Simulation summary

DFT (PBEsol) predicts that β-FeP4 (C2/c) (-4.5% biaxial strain in the (001) plane) has a volume of 13 Å³ per atom. Experimentally, unstrained FeP4 (C2/c) has a volume of 14.55 Å³/atom (diffraction).
rigid-ion Morse (force field) predicts that Sn<sub>2</sub>SiGeO<sub>8</sub> (Cmmm, orthorhombic) (remark: without LO-TO splitting) has a top optical phonon of 932 cm⁻¹.